First-principles data

formula & symmetry & case & measured & method & remark & heat of formation [eV atom⁻¹] \\
\hline
TaMoS4 (tantalum molybdenum sulfide) & P-3m1 & - & - & MACE-MPA-0 (machine-learned potential) & doubtful: it includes the strain energy of another functional's geometry & -0.94 \\
NbMoN2 & P-3m1 & - & - & PET-OMat-S (machine-learned potential) & - & -0.71 \\
Co-Ag compound CoAg & R-3m & - & - & DFT-PBEsol & - & 0.45 \\
ordered Y5Ge1.5Si1.5 & P-62m & - & - & rev-vdW-DF2 & doubtful: it includes the strain energy of another functional's geometry & -0.81 \\
HfTi2GeO8 & Pmmm & - & - & DFT-PBE & - & -2.77 \\
HfTaSnS6 (hafnium tantalum tin sulfide) & P3m1 & - & - & MS2 & doubtful: it includes the strain energy of another functional's geometry & -1.05 \\
NaLuBiI (sodium lutetium bismuth iodide) & P4/mmm & - & - & MACE-MPA-0 (machine-learned potential) & - & -0.86 \\
Ni6MoSi6 & P6/mmm & - & - & revPBE & doubtful: it includes the strain energy of another functional's geometry & -0.43 \\
PbGeO2 & P4/nmm & - & - & vdW-DF-cx & - & -1.10 \\
V4GaS8 & F-43m & - & - & WC & doubtful: it includes the strain energy of another functional's geometry & -1.08 \\
ordered In0.5Ga0.5As0.5P0.5 & Pmm2 & - & - & DFT-PBE & doubtful: it includes the strain energy of another functional's geometry & -0.28 \\
ordered Zn0.75Hg0.25Se0.25S0.25Te0.5 & P3m1 & - & - & WC & doubtful: it includes the strain energy of another functional's geometry & -0.38 \\
Mg3Cu3As4 (magnesium copper arsenide) & P-43m & - & - & revTPSS & doubtful: it includes the strain energy of another functional's geometry & -0.11 \\
ScGa2BN4 & Pm & - & - & DFT (LDA) & doubtful: it includes the strain energy of another functional's geometry & -0.98 \\
Ag-Cd-Pb compound Ag2CdPb & Pmm2 & - & - & SevenNet-l3i5 (machine-learned potential) & - & 0.04 \\
HfW2MoN2 (hafnium tungsten molybdenum nitride) & P4mm & - & - & rSCAN & doubtful: it includes the strain energy of another functional's geometry & -0.72 \\
BaCaZr2O6 & P4/mmm & - & - & SCAN & - & -3.59 \\
ScLu2AlO6 (scandium lutetium aluminum oxide) & P-6m2 & - & - & DFT-PBEsol & doubtful: it includes the strain energy of another functional's geometry & -3.41 \\
Zr2TiN (zirconium titanium nitride) & P6_3/mmc & - & - & RPBE & doubtful: it includes the strain energy of another functional's geometry & -0.82 \\
ordered In0.25Al0.75 & Cmmm & - & - & PET-OMat-S (machine-learned potential) & doubtful: it relaxed to a cell whose proportions differ from the given one's by over 8% & 0.15 \\
Nb2O5 & I4/mmm & - & Nb2O5 (α, P2/m): formation enthalpy -1899.5 kJ/mol (298 K) & MACE-MPA-0+D3(BJ) (machine-learned potential) & - & -2.51 \\
ordered Si0.5Ge0.5 & P6_3/mmc & - & - & WC & - & 0.29 \\
Mg2HfZrO6 & I4/m & - & - & revTPSS & doubtful: it includes the strain energy of another functional's geometry & -2.83 \\
Pb3MgSe4 & R-3m & - & - & LAK & doubtful: it includes the strain energy of another functional's geometry & -0.81 \\
NiCu2Al6 & P-3m1 & - & - & rVV10 & doubtful: it includes the strain energy of another functional's geometry & -0.27 \\
Ta2Se5 (tantalum selenide) & Cmmm & - & - & MS2 & doubtful: it includes the strain energy of another functional's geometry & -0.33 \\
Pd-In compound Pd3In & Pm-3m & - & Pd3In (I4/mmm): formation enthalpy -212.6 kJ/mol (powder, 320 K, liquid-tin solution calorimetry) & DFT-PBEsol & - & -0.44 \\
NiSi (nickel silicide) & P6_3/mmc & starting from the NiAs-type structure & NiSi (Pnma): formation enthalpy -89.9 kJ/mol (298 K) & MACE-MPA-0 (machine-learned potential) & - & -0.40 \\
W-Co-Al compound WCo2Al & P4/mmm & - & - & DFT (r2SCAN) & - & -0.19 \\
ordered PtGe0.5Si0.5 & Pmn2_1 & - & - & DFT-PBEsol & - & -0.61 \\
TiSi (titanium silicide) & Cmmm & - & TiSi (Pnma): formation enthalpy -143 kJ/mol, or -0.741 eV/atom (mass spectrometry) & MACE-MPA-0 (machine-learned potential) & - & -0.54 \\
VMoS2Se2 & P-6m2 & - & - & PBE+D3(BJ) & - & -0.84 \\